First-principles data

Q: What does OFR2 give for substitutional Pd in Mo (molybdenum) (1 in 32) (remark: doubtful)?
A: The density of states within about 0.4 eV of the Fermi level is 0.690 states/eV per atom.

Q: What does r2SCAN+SOC give for P substituting for As in Sn2AsTe (space group R3m) (1 in 7) (remark: doubtful: it includes the strain energy of another functional's geometry)?
A: The substitution energy is 0.18 eV.

Q: What does optB88-vdW give for an ultrathin sheet of PtSnSe4 (space group C2/m) (1 layer)?
A: The ionization potential is 5.64 eV.

Task: estimate the DFT-PBEsol result for a neutral I vacancy (5-fold site) in SnLi2I4 (space group P-1) (35-atom cell).
Answer: net spin moment of the cell 1 μB and largest spin moment on one atom 0.236 μB

Q: What does AM05 give for a Sn-on-Al substitution (site 1 of 2) in Al3Pd4Ti (space group R-3m) (1 in 12)?
A: The density of states within about 0.4 eV of the Fermi level is 0.570 states/eV per atom.

Task: estimate the BEEF-vdW result for antifluorite potassium hexabromoiridate.
Answer: density of states within about 0.2 eV of the Fermi level 0.916 states/eV per atom

Task: estimate the DFT-PBEsol result for the (11-20) surface of LaZrSbO6 (space group P312) (10.8 Å film).
Answer: surface energy 1.18 J/m2

Task: estimate the DFT-r2SCAN result for a Sr-on-Y substitution in B1 yttrium(III) nitride (1 in 27).
Answer: lattice constant a 4.910 Å, mean distance from the doped site to its 6 nearest neighbours 2.575 Å and change in volume per atom 0.835 %

Q: What does DFT-HSE06 give for BeK2Rb2As2 (space group R-3m)?
A: The volume is 36.9 Å³/atom.

Q: What does r2SCAN+SOC give for Ru2LaGeP (space group I4mm)?
A: The formation energy is -0.98 eV/atom.

Task: estimate the DFT-r2SCAN result for a Mn-on-Ti substitution in In3PdIrTi3 (space group P-6) (1 in 9).
Answer: substitution energy 0.66 eV

Q: What does DFT-r2SCAN give for a (100)-oriented PtPdCaGe2 surface (space group I-4m2) (4.3 Å film)?
A: The surface energy is 0.96 J/m2.

Q: What does DFT-HSE06 give for Si substituting for Ge in Sr3GeO (space group Imma) (1 in 8) (remark: doubtful: it includes the strain energy of another functional's geometry)?
A: The substitution energy is 0.54 eV.

Task: estimate the MVS result for a Sn-on-Ga substitution in AlGaPd (space group I4mm) (1 in 9).
Answer: density of states within about 0.4 eV of the Fermi level 0.224 states/eV per atom

Task: estimate the DFT-PBEsol result for a (11-20)-oriented AuV4C2S surface (space group P-6m2) (6.0 Å film).
Answer: surface energy 2.51 J/m2

Q: What does DFT-HSE06 give for rhombohedral perovskite lanthanum aluminium oxide?
A: The lattice constant a is 5.358 Å and the lattice constant c is 13.07 Å.
As measured, it has a = 3.788 Å (pseudocubic, single crystal, pseudocubic cell).

Task: estimate the r2SCAN+SOC result for SnGeSi4 (space group P3m1).
Answer: density of states within about 0.4 eV of the Fermi level 0.068 states/eV per atom

Task: estimate the DFT (LDA) result for α-NiS (space group P63/mmc).
Answer: density of states within about 0.2 eV of the Fermi level 0.612 states/eV per atom

Q: What does DFT-HSE06 give for a (010) film of Nb3Pd (about 9 Å thick ({110} on the underlying cubic axes))?
A: The calculated band gap is 0.00 eV.

Task: estimate the DFT-HSE06 result for a S-on-O substitution (site 1 of 3) in IrYO5 (space group C2/c) (1 in 20) (remark: doubtful: it includes the strain energy of another functional's geometry).
Answer: substitution energy 2.88 eV

Task: estimate the N12-SX result for a (100)-oriented TiTl2O3 surface (space group Pnma) (18.9 Å film) (remark: doubtful: the cells may differ in a second way, such as a distortion that only some of them made, so their differences needn't come from the stated change).
Answer: calculated smallest direct gap 3.195 eV

Task: estimate the rMS-RPBEl result for TaTiRu4Rh2Al4 (space group I4mm).
Answer: density of states within about 0.4 eV of the Fermi level 0.297 states/eV per atom

Q: What does HISS give for a (100)-oriented ordered Ga0.8Al0.2Sb surface (space group I-4) (4.8 Å film)?
A: The calculated band gap is 0.42 eV.
Measurements on Ga0.8Al0.2Sb (alloy, F-43m) find a band gap of 0.94 eV (300 K, cast ingot, p-type 8.6e17 to 2.8e18 cm-3, optical).

Q: What does DFT-PBEsol give for SnNi3 (space group P6_3/mmc)?
A: The volume is 12.4 Å³/atom.
Experimentally, it has a volume of 12.89 Å³/atom (diffraction).